[PBEsol] ordered Co₃Al₀.₅Ga₀.₅ (No. 129), 2 + 2 superlattice: cell volume per atom = 11.1 Å3/atom
[r2SCAN] TiO2 (I41/amd): cell volume per atom = 24.3 Å3/atom [experimental value: TiO2 (P42/mnm): volume = 10.40 Å³/atom (diffraction)]
[PBEsol] Cr₄Ga (No. 87): cell volume per atom = 11.7 Å3/atom
[PBEsol] FeRuN₄ (No. 10), 1 + 1 superlattice: cell volume per atom = 8.1 Å3/atom
[PET-OMat-S (machine-learned potential)] ordered KIn₀.₅Ga₀.₅S₂ (No. 5), 1 + 1 superlattice: cell volume per atom = 34.8 Å3/atom
[PBEsol] ordered Al₀.₅In₀.₅B₂ (No. 51), 2 + 2 superlattice: cell volume per atom = 10.0 Å3/atom
[r2SCAN] RuBC (No. 25), 1 + 1 superlattice: cell volume per atom = 8.9 Å3/atom
[r2SCAN] Sr2Pt4SnGeSi2 (P-4m2), 1 + 1 superlattice: cell volume per atom = 19.8 Å3/atom
[r2SCAN] HfNbCSe (No. 187): cell volume per atom = 15.2 Å3/atom
[HSE06+D3(BJ)] ordered Zr₀.₅Ti₀.₅SeS (No. 11), 2 + 2 superlattice: cell volume per atom = 20.9 Å3/atom
[LDA] CdHgTe2 (P3m1), 1 + 1 superlattice: cell volume per atom = 32.9 Å3/atom
[vdW-DF-cx] PtAuAl (No. 65), 1 + 1 superlattice: cell volume per atom = 15.4 Å3/atom
[r2SCAN] Zr₂HfGeO₈ (No. 2), 2 + 2 superlattice: cell volume per atom = 11.0 Å3/atom
[PBEsol] Ce₂IrPtSi₂ (No. 44), 1 + 1 superlattice: cell volume per atom = 20.0 Å3/atom
[PBEsol] ordered Pt₃Al₀.₅Ga₀.₅ (No. 225), 1 + 1 superlattice: cell volume per atom = 14.6 Å3/atom
[r2SCAN] TaTi (No. 47), 1 + 1 superlattice: cell volume per atom = 17.8 Å3/atom
[r2SCAN] MnMoIr6 (P-3m1), 2 + 2 superlattice: cell volume per atom = 14.3 Å3/atom
[PBEsol] ordered YSi₀.₅Ge₀.₅ (No. 38), 1 + 1 superlattice: cell volume per atom = 21.5 Å3/atom
[PBEsol] BaSrMg2Si2 (P4mm): cell volume per atom = 26.3 Å3/atom
[HISS] Cr2Rh (Fd-3m): cell volume per atom = 11.8 Å3/atom
[N12] ordered Sr₃Sn₀.₅Si₀.₅O (No. 123), 2 + 2 superlattice: cell volume per atom = 25.4 Å3/atom
[MACE-MPA-0 (machine-learned potential)] HfZrCu2Ga2 (P-6m2), 2 + 2 superlattice: cell volume per atom = 16.4 Å3/atom
[PET-OMAD-S (machine-learned potential)] Zr₃In (No. 223): cell volume per atom = 21.6 Å3/atom [experimental value: Zr3In (Pm-3m): volume = 22.18 Å³/atom (diffraction)]
[PET-OMat-S (machine-learned potential)] L12 Ni3Mn (Pm-3m): cell volume per atom = 11.2 Å3/atom [experimental value: volume = 11.60 Å³/atom (diffraction)]